Task: estimate the rev-vdW-DF2 result for Mo on the W site (site 2 of 2) in C₅Ta₂W₃ (No. 8) (1 of 9 replaced).
Answer: density of states N(E) averaged over approximately EF ± 0.4 eV 0.504 states/eV per atom

Task: estimate the r2SCAN result for a neutral C interstitial in γ′-Ni3Al (Pm-3m) (32-atom cell).
Answer: density of states N(E) averaged over approximately EF ± 0.4 eV 0.650 states/eV per atom, spin polarisation in the vicinity of the Fermi level -31.58 %, total spin moment per cell 3.401 Bohr magnetons and largest on-site spin moment 0.213 Bohr magnetons

Task: estimate the PET-OMAD-S (machine-learned potential) result for Ga3AlP2Sb2 (P3m1) (remark: without LO-TO splitting).
Answer: top zone-centre optical mode 402 cm-1

Task: estimate the PET-OMAD-S (machine-learned potential) result for Sc8P4SeS3 (Fmm2).
Answer: polycrystalline transverse sound velocity 4.051 km/s and Debye characteristic temperature from elastic data 511.1 K

Experimentally, Mg3N2 (Ia-3) has a band gap of 2.8 eV.
Q: What does optB88-vdW give for alpha-Mg₃N₂?
A: The calculated largest eigenvalue gap in the neighborhood of the Fermi level is 1.823 eV and the calculated ε(lowest unoccupied) − ε(highest occupied) is 1.823 eV.

Task: estimate the HSE06 result for monoclinic InNbO₄.
Answer: calculated largest eigenvalue gap in the neighborhood of the Fermi level 4.837 eV and calculated ε(lowest unoccupied) − ε(highest occupied) 4.837 eV

Q: What does r2SCAN+rVV10 give for a neutral Al interstitial in FeAlF6 (P-31c) (48-atom cell)?
A: The calculated largest eigenvalue gap in the neighborhood of the Fermi level is 2.605 eV and the calculated ε(lowest unoccupied) − ε(highest occupied) is 0.000 eV.

Task: estimate the HSE06 result for Ni substituting for Cu in La3Cu4Al4 (I-42m) (1 in 12).
Answer: ΔE_sub -0.25 eV

Q: What does PBEsol give for Cu2ZrF8 (I422)?
A: The average volume per atom is 12.9 Å3/atom.

Q: What does SG4 give for a (110)-oriented surface of Cu₄Pd₅W (No. 123) (5.9 Å thin film)?
A: The calculated bandgap energy is 0.00 eV.

Task: estimate the optPBE-vdW result for a (100) surface slab of IrZn₈ (≈8-Å-thick layer, film plane {110} in the underlying cubic frame, outermost Zn exchanged for Hg).
Answer: density of states N(E) averaged over approximately EF ± 0.2 eV 0.344 states/eV per atom

Q: What does r2SCAN give for Ge on the Tl site (4-fold site) in TlSe-type STl (1 of 16 replaced)?
A: The lattice parameter a is 7.860 Å, the c-axis length is 6.870 Å, the average nearest-neighbor distance at the 4-coordinate dopant site is 2.244 Å and the volume change per atom is -0.662 %.

Q: What does r2SCAN+SOC give for an isolated sheet of S₂Se₂SnW (No. 8) (3 ML) (remark: doubtful)?
A: The work function Φ is 5.88 eV.

Q: What does HSE06 give for a (001) surface slab of HfO₈Ti₂V (slab thickness of about 10 Å, indexed in the ordered cell, O atoms nearest the surface replaced with S)?
A: The calculated bandgap energy is 0.00 eV.

Q: What does HSE06 give for a (110)-oriented surface of AgSbTe₂ (No. 227) (9.0 Å thin film) (remark: doubtful: it includes the strain energy of another functional's geometry)?
A: The surface energy γ is 0.16 J/m².

Task: estimate the HSE06 result for V substituting for Si in YSi2 (P6/mmm) (1 in 24) (remark: doubtful: it includes the strain energy of another functional's geometry).
Answer: ΔE_sub -0.71 eV

Q: What does HSE06 give for the (10-10) surface of RhCo (P-3m1) (4.5 Å film) (remark: doubtful: the cells may be in different spin or electronic states, so their differences needn't come from the stated change)?
A: The magnetization M is 1.69 μ_B/atom.

Task: estimate the optB86b-vdW result for a (110)-oriented surface of CHfSiZr (No. 123) (12.5 Å thin film) (remark: doubtful: it includes the strain energy of another functional's geometry).
Answer: surface energy γ 1.18 J/m²

Task: estimate the rVV10 result for ClFH₈N₂ (No. 216).
Answer: average volume per atom 7.8 Å3/atom

Q: What does r2SCAN+D3(BJ) give for an isolated sheet of Mo₃Se₇TeV (No. 8) (1 ML)?
A: The formation energy from the elements is -0.58 eV/atom.

Q: What does r2SCAN+rVV10 give for As substituting for P in NaAg2PS4 (I-42m) (1 in 4)?
A: The ΔE_sub is 1.01 eV.

Task: estimate the rev-vdW-DF2 result for a (100)-oriented surface of Pd₆SiZn (No. 139) (8.1 Å thin film) (remark: doubtful: it includes the strain energy of another functional's geometry).
Answer: surface energy γ 1.55 J/m²

Q: What does r2SCAN give for Cu₄Zn₃ (No. 12)?
A: The average volume per atom is 12.3 Å3/atom.

Task: estimate the PBEsol result for a (101̄0)-oriented surface of F₆MnPt (No. 148) (4.5 Å thin film) (remark: not the ground state).
Answer: surface energy γ 0.21 J/m²